Formula  Space group  Case  Method  Remark  Result  experiment
D022 niobium trialuminide  I4/mmm, No. 139  -  PET-OMAD-S (machine-learned potential)  -  bulk modulus B_0 115 GPa  -
Sc₂AlN₃  I4/mmm, No. 139  +1.5% uniaxial strain along [001]  PBEsol  -  atomic volume 10.4 Å³/atom  -
ordered Sc₀.₅Al₀.₅N  P3m1, No. 156  +0.8% biaxial strain in the (0001) plane  PW91  -  computed minimum direct energy gap 3.317 eV  -
scheelite-type barium molybdate  -  -  PBEsol  -  stiffness matrix element C33 84.03 GPa; stiffness matrix element C44 27.90 GPa; isotropic Poisson ratio (VRH) 0.325; aggregate compressional wave velocity V_P 4.389 km s⁻¹; isotropic aggregate V_S 2.237 km s⁻¹; elastic-constant Debye temperature T_D 294.1 K  Debye temperature 295 K (calorimetric, relaxation calorimetry at very low temperatures)
K₃AgCl₄  Pm-3m, No. 221  -  PBE  doubtful: the cell and its end members may not have kept one structure  excess enthalpy over a mechanical mixture of Fm-3m AgCl and Fm-3m KCl 47.42 meV atom⁻¹  -
CaSr₂Bi₂  P-3m1, No. 164  -  PBEsol  -  isotropic shear modulus μ (Hill approximation) 13.01 GPa; Young's modulus (Voigt–Reuss–Hill average) 34.16 GPa; stiffness matrix element C11 48.47 GPa; stiffness matrix element C12 26.77 GPa; stiffness matrix element C13 20.35 GPa  -
3C-silicon carbide  F-43m, No. 216  -2% uniaxial strain along [001]  GFN1-xTB (tight binding)  -  atomic volume 11.2 Å³/atom  unstrained SiC (F-43m): volume 10.35 Å³/atom (diffraction)
NbTa₂C₃  I4/mmm, No. 139  -  r2SCAN  -  product of resistivity and electron mean free path in the ab plane 6.871 10⁻¹⁶ Ω m²; ρ_0λ along c 21.65 10⁻¹⁶ Ω m²; isotropic Poisson ratio (VRH) 0.211; aggregate compressional wave velocity V_P 7.268 km s⁻¹; isotropic aggregate V_S 4.397 km s⁻¹; elastic-constant Debye temperature T_D 647.5 K  -
GaBP₂  P-4m2, No. 115  +3% biaxial strain in the (001) plane, other dimensions held  PBEsol  -  ΔE vs. the undeformed cell 21.80 meV atom⁻¹; mean in-plane stress (negative in compression) 7.103 GPa  -
LiCd₂P₂  I4/mmm, No. 139  -  r2SCAN  -  formation energy from the elements -0.05 eV atom⁻¹  -
calcite calcium carbonate  -  -  PBE  -  orientationally averaged effective hole mass (harmonic average) 2.642 m_e  -
NaAlSi  P4/nmm, No. 129  at 6 GPa  PET-OMAD-S (machine-learned potential)  -  isotropic shear modulus μ (Hill approximation) 29.98 GPa; Young's modulus (Voigt–Reuss–Hill average) 77.98 GPa; stiffness matrix element C11 114.7 GPa; stiffness matrix element C12 53.71 GPa; stiffness matrix element C13 36.24 GPa; stiffness matrix element C33 107.8 GPa  -
ordered Ga₀.₅Al₀.₅P  P-4m2, No. 115  -  PBEsol  doubtful  electron effective mass 0.40 m_e  -
ZrAg₂Zn  Fm-3m, No. 225  -  PET-OMAD-S (machine-learned potential)  -  wavenumber of the lowest-lying optical phonon at the Brillouin zone centre (negative if imaginary) 112.1 cm-1  -
rock-salt strontium selenide  -  -0.75% uniaxial strain along [001]  WC  -  computed VBM–CBM gap 2.01 eV  unstrained SrSe (NaCl structure, Fm-3m): band gap 3.81 eV (2 K, indirect, X-Gamma)
BaS₃ (barium trisulfide)  P-42₁m, No. 113  -  LDA  -  orientationally averaged effective hole mass (harmonic average) 0.727 m_e  -
TiTaCu₂  Pmmm, No. 47  -  PBEsol  -  volumetric mass density 10.49 g/cm^3; mean NN distance 2.675 Å; unit-cell edge length a 2.736 Å; lattice parameter b 3.820 Å; cell parameter along the c axis 5.390 Å; average nearest-neighbor distance at the 12-coordinate Ta site 2.718 Å  -
NaCl-type lithium hydride  -  -  PBEsol  -  atomic volume 7.8 Å³/atom  volume 8.16 Å³/atom (diffraction)
SiGe  P-3m1  +3.6% uniaxial strain along [0001]  Tersoff (force field)  -  ΔE vs. the undeformed cell 13.19 meV atom⁻¹; tension-positive uniaxial stress 5.474 GPa  -
TiHfCO  P4/mmm  -  r2SCAN  without LO-TO splitting  highest-frequency Γ mode without LO–TO splitting 561 cm-1  -
w-BN  P63mc  at 16 GPa  PET-OMAD-S (machine-learned potential)  -  bulk modulus B_0 435 GPa  BN (wurtzite, P63mc) at ambient pressure: bulk modulus 400 GPa (300 K)
zinc-blende GaP  F-43m  +1.5% biaxial strain in the (001) plane  PBEsol0  -  computed VBM–CBM gap 2.62 eV  unstrained GaP (F-43m): band gap 2.26 eV (300 K)
Li4ClF3  Pm-3m  -  LDA  doubtful: the cell and its end members may not have kept one structure  excess enthalpy over a mechanical mixture of Fm-3m LiF and Fm-3m LiCl 173.3 meV atom⁻¹  -
ordered Mg₀.₇₅Zn₀.₂₅Se  Cm, No. 8  -  PBE+D3  -  orientationally averaged effective hole mass (harmonic average) 0.459 m_e; excess enthalpy over a mechanical mixture of P63mc ZnSe and P63mc MgSe 7.649 meV atom⁻¹  -